| Formula | Symmetry | Case | expt. | Theory | Remark | Result |
|---|---|---|---|---|---|---|
| RhIn₂ | Fm3̄m | - | - | BEEF-vdW | - | elastic constant C44 26.63 GPa; Poisson's ratio (Hill average) 0.356; longitudinal speed of sound in a polycrystal 3.784 km/s; transverse speed of sound in a polycrystal 1.788 km/s; elastic Debye temperature 212.8 K |
| BaGe₂ | I4₁/amd | lattice fixed to that of BaSi₂ | - | SCAN | - | density of states within about 0.2 eV of the Fermi level 0.325 states/eV per atom |
| KLi₂Sb | Fm3̄m | - | - | HSE12 | - | bulk modulus 27 GPa |
| IrO2 | P42/mnm | -1% uniaxial strain along [100] | unstrained IrO2 (rutile, P42/mnm): highest zone-centre phonon 752 cm⁻¹ (Raman scattering) | HSE06 hybrid DFT | without LO-TO splitting | top optical phonon 773 cm⁻¹ |